Calculated properties

Crystal & Space group & System & Functional & Remark & Result & experimental value \\
\hline
HfTiCoIn & No. 99 & uniaxially strained by +1% along [110] & DFT-r2SCAN & - & near-Fermi-level density of states (DOS, window half-width ≈ 0.2 eV) 0.821 states/eV per atom; average v_F 2.500 10⁵ m/s; spin polarisation near the Fermi level 13.15 %; max. atomic spin moment m_s 1.290 μB & - \\
Cr₂Fe₅Ni & No. 139 & - & PET-OMat-S (machine-learned potential) & - & volume 11 Å^3/atom & - \\
As₄GeS₈ & No. 216 & P = 4.5 GPa & PET-OMat-S (machine-learned potential) & - & volume 21 Å^3/atom & - \\
L12 VRh₃ & - & +1.6% equibiaxial strain in (001) & DFT-r2SCAN & - & volume 14 Å^3/atom & unstrained VRh3 (Pm-3m): volume = 13.55 Å³/atom (diffraction) \\
BiGaWO₆ & No. 149 & - & DFT-r2SCAN & doubtful: two programs disagree under PBEsol & ΔE_f -2.0 eV per atom & - \\
C₆H₁₂AgN₂O₈ & No. 2 & P = 2 GPa & r2SCAN+D3(BJ) & - & first-shell H bond distance (max.) 1.091 angstrom; volume change -8.540 % & - \\
Ca2TeF2 & P-3m1 & -0.5% biaxial strain in the (11-20) plane & DFT-PBEsol & - & E_strain 0.327 meV/atom; average of the two in-plane principal stresses (tension taken as positive) -0.520 GPa & - \\
In₄Bi & No. 164 & - & DFT-r2SCAN & - & volume 28 Å^3/atom & - \\
Cd₅Hg₂Se₂Te₅ & No. 160 & - & DFT-HSE06 & - & computed band gap 0.4 eV & - \\
tetragonal BFO & - & - & DFT (LDA) & - & max. atomic spin moment m_s 3.695 μB & BiFeO3 (R3c): ordered moment = 3.9 μB (for Fe, give or take 0.2, including the spin that spreads onto neighbouring oxygen, at 5 K, by inelastic neutron scattering, on a single crystal) \\
Sr2CN2H2 & P-3m1 & - & DFT-HSE06 & - & C13 31.88 GPa; C33 99.00 GPa; C44 9.98 GPa; Poisson's ratio (Hill) 0.334; longitudinal wave speed c_L in a polycrystal 4.860 km/s; speed of sound (shear waves, polycrystal) 2.425 km/s & - \\
TaSSe & - & sheet, uniaxial strain of +1% parallel to the shortest primitive vector & PET-OMat-S (machine-learned potential) & without LO-TO splitting & highest optical phonon frequency at Γ 355 cm-1 & - \\